DFT results

## InSnTeI (Pmn21)
vdW-DF3-opt2 results
V/N: 33.9 Å³/atom

## LaO(IO₃) (Pca2₁)
r2SCAN+D4 results
V/N: 15.5 Å³/atom

## NiCoF₆ (R3̄)
r2SCAN+U results
V/N: 10.9 Å³/atom

## LuThO₃I (P4/nmm)
optB86b-vdW results
V/N: 18.7 Å³/atom

## La₃Al₂Ge₂ (Immm)
r2SCAN results
V/N: 26.2 Å³/atom

## BaMg2Ge2 (P4/nmm)
r2SCAN results
V/N: 24.8 Å³/atom
measured: BaMg2Ge2 (I4/mmm): volume 24.71 Å³/atom (diffraction)

## BaCaP (Pnma)
LDA results
V/N: 33.4 Å³/atom

## double perovskite Ba₂MgTeO₆
r2SCAN+rVV10 results
V/N: 13.3 Å³/atom